Simulation summary

crystal, symmetry, system, experiment, method, computed lowest direct bandgap [eV]
AlAsInP, "R3m, #160", "(11-20) surface plane, 4.1 Å film", -, HSE06@PBE, 2.721
InGaSe2, P-3m1, "sheet, 4 layers", -, HSE06@PBE, 1.363
arsenic selenide, "P2_1/c, #14", -, "As2Se3 (phase not stated): smallest direct gap 2.2 eV (single crystal, optical absorption and photoconduction)", PBE+D3(BJ), 1.095
anti-Ruddlesden-Popper OSb2Sr4, -, -, -, PBEsol, 1.003
boron nitride, "F-43m, #216", "(110) surface plane, 7.6 Å film", "BN (hexagonal (h-BN), P63/mmc): smallest direct gap 6.45 eV (film, doped, 300 K, photocurrent excitation spectroscopy)", PBE0@PBE, 5.363
NaScSTe, R3m, "(11-20) surface, 6.0 Å film", -, HSE06, 1.909
cubic silver(I) oxide, "Pn-3m, #224", "(111) surface plane, 5.4 Å film", "bulk Ag2O (Pn-3m): band gap 1.4 eV (direct, approximate)", HSE06, 1.657
In2SbBi, -, "(11-20) film, about 7 Å thick ({110} on the underlying cubic axes), with P for the outermost Bi", -, HSE06, 0.873